Computed values

Crystal	Symmetry	Case	Method	Remark	Result	experimental value
Ga4S3Se	P3m1	+0.5% equibiaxial strain in (0001)	PBE+D3(BJ)	-	lowest zone-center optical phonon frequency (negative if imaginary) 19.09 cm^-1	-
CdS6Zn5	Cm	-	PET-OMat-S (machine-learned potential)	-	mean atomic volume 21 A^3/atom	-
ScGa3Al2N6	Cm	-	optB88-vdW	doubtful	m_h* (harmonic average over directions) 0.692 m_e	-
Fe2Ni5	Immm	-	DFT-PBE	-	lattice parameter a 2.503 angstrom; lattice constant b 3.554 angstrom; length of lattice vector c 17.54 angstrom; D_calc 8.621 g/cm3; mean nearest-neighbour distance 2.491 angstrom	-
Mo3Nb2	C2/m	uniaxial strain ε = +2% along [100]	MACE-MPA-0 (machine-learned potential)	-	strain energy per atom 2.957 meV atom⁻¹; uniaxial tensile stress (negative in compression) 2.773 GPa	-
KLaO6Ti2	Amm2	at 2 GPa	DFT-PBE	-	lattice parameter a 7.857 angstrom; lattice constant b 5.550 angstrom; length of lattice vector c 5.556 angstrom; D_calc 5.068 g/cm3; mean nearest-neighbour distance 2.081 angstrom; minimum distance from O to its nearest neighbors 1.914 angstrom	-
CaF2	Fm-3m	-1.5% uniaxial strain along [110]	DFT (r2SCAN)	-	calculated minimum direct band gap 8.245 eV	unstrained CaF2 (Fm-3m): smallest direct gap 12.1 eV (far-UV reflectance)
Al2Au3Ni3	R3m	at 20 GPa	DFT-PBEsol	-	mean atomic volume 13 A^3/atom	-
TiMo2PtS8	P3m1	-2% biaxial strain in the (0001) plane	PBE+D3(BJ)	-	density of states within about 0.4 eV of the Fermi energy 0.327 states/eV per atom; strain energy per atom 9.824 meV atom⁻¹; average in-plane stress (σ_xx + σ_yy)/2 (tensile > 0) -4.487 GPa	-
GeO6Si2	C2	+3% equibiaxial strain in (001)	HSE06@PBE	-	calculated minimum direct band gap 6.564 eV	-
ScInGa2O6	P-3m1	-	DFT (LDA)	-	electron effective mass m* 0.31 m_e	-
AlB2-type LuB2	P6/mmm	-	CHGNet 0.3.0 (machine-learned potential)	without LO-TO splitting	top zone-centre optical mode 459 cm^-1	-
GeSc2Se2Te2	Imm2	-	DFT (r2SCAN)	-	E_form -1.1 eV/atom	-
HfO4Zr	P4/mmm	at 5 GPa	DFT-PBEsol	without LO-TO splitting	top zone-centre optical mode 700 cm^-1	-
delafossite AgAlO2	R-3m	-	hybrid DFT (HSE06)	-	calculated E_gap 2.8 eV	band gap 3.2 eV (3-layer polytype, powder, diffuse reflectance)
AlGaHfMoO8	Cm	+2.4% biaxial strain in the (010) plane	GLLB-SC	doubtful	electron effective mass m* 2.11 m_e	-
LaNb2O8Y	C2	-	DFT-PBE	doubtful	electron effective mass m* 1.39 m_e	-
S2Se2TaW	-	two-dimensional (2D) nanosheet	DFT (r2SCAN)	doubtful	work function Φ 5.7 eV	-
rhombohedral BiFeO3	R3c	-	DFT-PBE	-	E_form -1.2 eV/atom	-
Pb4SSe3	P4/mmm	-	PET-MAD-S 1.6 (machine-learned potential)	doubtful: it includes the strain energy of another functional's geometry	ΔE relative to Pmm2 0.03 meV atom⁻¹	-
Br6CsGe2K	Pm	-	rev-vdW-DF2	-	electron effective mass m* 0.58 m_e	-
La7Pd3	P6_3mc	-	optB86b-vdW	doubtful: it includes the strain energy of another functional's geometry	E_form -0.5 eV/atom	-
GeSi5VW2	I4mm	-	DFT-PBE	-	mean atomic volume 14 A^3/atom	-
HfO8Si2Ta	C2/m	-1.5% equibiaxial strain in (100)	PBE+D3(BJ)	-	strain energy per atom 6.315 meV atom⁻¹; average in-plane stress (σ_xx + σ_yy)/2 (tensile > 0) -5.500 GPa	-
Se2W	-	two-dimensional (2D) nanosheet	DFT-PBEsol	-	average in-plane Young's modulus of the sheet 125.3 N/m	-
C15 CaPd2	-	-	DFT (r2SCAN)	-	density of states within about 0.2 eV of the Fermi energy 0.506 states/eV per atom; VRH shear modulus G 40.01 GPa; polycrystalline Young's modulus (Hill) 106.5 GPa; c11 144.1 GPa; c12 85.00 GPa; c44 49.02 GPa	-
AuGe8Hg	C222	-	DFT-PBE	-	E_form 0.2 eV/atom	-
AlGaP2	P-4m2	-	PBEsol+D3	-	lowest zone-center optical phonon frequency (negative if imaginary) 111.6 cm^-1	-
HfTiC2	R-3m	-	optB88-vdW	-	E_form -1.0 eV/atom	-
Li8SnO6	P63cm	-	PBE+U	-	electron effective mass m* 0.61 m_e	-
Sr2CaMoO6	Fm-3m	at 6 GPa	DFT-PBEsol	doubtful	m_h* (harmonic average over directions) 1.478 m_e	-
BiF6KRb2	Fm-3m	-	WC	doubtful	electron effective mass m* 2.74 m_e	-